Simulation summary

1. CaCl6SbTl (P312): ωB97X calculated energy band gap 8.19 eV
2. Ba3MgO (Pm-3m): LDA+SOC calculated energy band gap 0.00 eV
3. B2Ba3O12Ti3 (P-62m), (0001) plane strained biaxially by +1.6%: hybrid DFT (HSE06) calculated energy band gap 3.79 eV
4. Ir2NbTi3 (Cmmm): DFT (r2SCAN) calculated energy band gap 0.00 eV
5. Ga3ZnZr2 (R-3m): vdW-DF2 calculated energy band gap 0.00 eV
6. CuMo3 (P2/m): DFT-PBEsol calculated energy band gap 0.00 eV
7. Ge3P4 (P-43m): hybrid DFT (HSE06) calculated energy band gap 0.81 eV
8. CaO4SnSr (Pmc21): HISS calculated energy band gap 5.30 eV
9. zinc monoselenide (ZnSe), -1.5% strain applied along the [001] axis: DFT-PBEsol calculated energy band gap 1.20 eV [experimental value: unstrained ZnSe (cubic, F-43m): band gap 2.8 eV]
10. NbSiTi (P4/nmm): HISS calculated energy band gap 0.00 eV
11. M'-YTaO4 (P2/c), +1.5% shear strain between [010] and [100]: GLLB-SC calculated energy band gap 6.83 eV [experimental value: unstrained YTaO4 (P2/c): band gap 5.1 eV (powder, absorption edge and luminescence excitation)]
12. AsCu3Se4 (I-42m): OFR2 calculated energy band gap 0.00 eV [experimental value: band gap 0.88 eV (298 K)]
13. Li10N3Br (P-6m2), +2% biaxial strain in the (0001) plane, other dimensions held: DFT-PBEsol calculated energy band gap 1.37 eV
14. AgK3O2Rb2Te (Pmm2): DFT (LDA) calculated energy band gap 1.33 eV
15. powellite (calcium molybdenum oxide), under biaxial strain of +2% in the (001) plane, other dimensions fixed: optB86b-vdW+U calculated energy band gap 3.53 eV [experimental value: unstrained CaMoO4 (I41/a): band gap 4.76 eV (single crystal, optical absorption edge)]
16. I5LiSn2 (C2), +2% strain applied along the [100] axis: GLLB-SC calculated energy band gap 2.11 eV